Calculated properties

Crystal & Symmetry & System & Method & Mean atomic volume [Å³ per atom] & experiment \\
\hline
tetragonal Pb$_{3}$Hf$_{2}$NbO$_{9}$ & P4/mmm, #123 & - & r2SCAN & 13.8 & - \\
simple cubic tin & - & under an applied pressure of 8 GPa & PET-OMat-S (machine-learned potential) & 25.7 & Sn (I41/amd) at ambient pressure: volume = 27.06 Å³/atom (298 K, diffraction) \\
cubic palladium & Fm-3m, #225 & under an applied pressure of 5 GPa & PBEsol & 14.2 & Pd (Fm-3m) at ambient pressure: volume = 14.71 Å³/atom (diffraction) \\
orthorhombic Pb$_{2}$BiNbO$_{6}$ & Amm2, #38 & (010)-plane biaxial strain: -3% & PBE & 17.6 & - \\
rhombohedral BiRuFe$_{2}$O$_{6}$ & R3, #146 & - & PET-OMat-S (machine-learned potential) & 12.0 & - \\
orthorhombic SRO & - & uniaxial strain ε = -3% along [001] & PBEsol & 11.8 & unstrained SrRuO3 (Pnma): volume = 12.08 Å³/atom (diffraction) \\
Ga2Te5 & I4/m & - & PBE & 33.3 & - \\
fluorite-type cobalt disilicide & - & (001)-plane biaxial strain: +1.6% & vdW-DF2 & 13.9 & unstrained CoSi2 (Fm-3m): volume = 12.87 Å³/atom (diffraction) \\